vdW-DF-C09 run on layered perovskite distrontium ruthenate (I4/mmm) finished: net magnetic moment μ = 0.00 Bohr magnetons per atom
DFT-PBEsol run on MnS (R-3m), +3% biaxial strain in the (10-10) plane finished: net magnetic moment μ = 0.00 Bohr magnetons per atom
DFT-PBEsol run on Co3Fe2Ni3 (P-4m2) finished: net magnetic moment μ = 1.49 Bohr magnetons per atom
DFT-r2SCAN run on BaMnSb2 (I4/mmm), (001) biaxial strain, ε = +1% finished: net magnetic moment μ = 0.00 Bohr magnetons per atom
DFT-PBEsol run on Cu5Mg3O8 (Pm) finished: net magnetic moment μ = 0.13 Bohr magnetons per atom
SCAN run on Hf3O8V (C2/m) finished: net magnetic moment μ = 0.08 Bohr magnetons per atom
r2SCAN+rVV10 run on Mo3S5Se3Ta (P3m1), (0001) biaxial strain, ε = +3% finished: net magnetic moment μ = 0.06 Bohr magnetons per atom
DFT (LDA) run on Fe3Si (triiron silicide) (Pm-3m) finished: net magnetic moment μ = 1.15 Bohr magnetons per atom; vs measured: Fe3Si (D0_3, Fm-3m): saturation moment per atom 1.15 μB (polycrystal, 300 K, MPMS magnetometry)
revTPSS run on FeNi3 (Cmmm) finished: net magnetic moment μ = 1.18 Bohr magnetons per atom; vs measured: FeNi3 (Pm-3m): saturation moment per atom 1.183 μB (magnetic induction)
PBE+U run on HfTi2VO8 (Cm), -1.5% biaxial strain in the (001) plane finished: net magnetic moment μ = 0.08 Bohr magnetons per atom
DFT-PBEsol run on MnAs (manganese arsenide) (Pnma), -1.5% (001) biaxial strain, out-of-plane dimension fixed finished: net magnetic moment μ = 0.78 Bohr magnetons per atom; vs measured: unstrained MnAs (NiAs type, P63/mmc): saturation moment per atom 1.7 μB
r2SCANh run on F4FeLi (I41/amd) (remark: not the ground state) finished: net magnetic moment μ = 0.83 Bohr magnetons per atom
DFT-PBE run on ReS4V (P-3m1), (0001) biaxial strain, ε = +1.5% finished: net magnetic moment μ = 0.10 Bohr magnetons per atom
DFT-r2SCAN run on NiS (P63/mmc), on the lattice of NiSe (remark: doubtful) finished: net magnetic moment μ = 0.84 Bohr magnetons per atom
DFT-r2SCAN run on Co2MnO5 (C2/c) finished: net magnetic moment μ = 0.00 Bohr magnetons per atom
DFT (LDA) run on MnSe (manganese(II) selenide) (I-4m2), (110) biaxial strain, ε = -1% finished: net magnetic moment μ = 0.00 Bohr magnetons per atom